DFT results

formula, space group, case, theory, remark, maximum zone-center phonon frequency (no LO-TO splitting) [cm⁻¹], measured
orthorhombic SrYAgS2Se, Cmcm, -, PET-OMAD-S (machine-learned potential), without LO-TO splitting, 273, -
trigonal S, P3_221, -, rVV10, doubtful: it relaxed to a cell whose proportions differ from the given one's by over 8%; without LO-TO splitting, 472, "S (orthorhombic S8, Fddd): highest zone-centre phonon = 470 cm⁻¹ (powder, Raman)"
Ir2CoNi, C2/m, -, HSE06, without LO-TO splitting, 261, -
AgLu2AsSe2, I-4m2, on the lattice of AgIn2AsSe2, PBEsol, without LO-TO splitting, 218, -
orthorhombic Mg3CaO4, Pmmm, -, PBEsol, without LO-TO splitting, 585, -
CaSr3S4, Cmmm, -, HSE06, without LO-TO splitting, 262, -
Mg3Hg2Se5, R3m, -, r²SCAN, without LO-TO splitting, 313, -
tetragonal La2Rh2AlSi, P4mm, at the lattice parameters of La2Co2AlSi, PBEsol, without LO-TO splitting, 371, -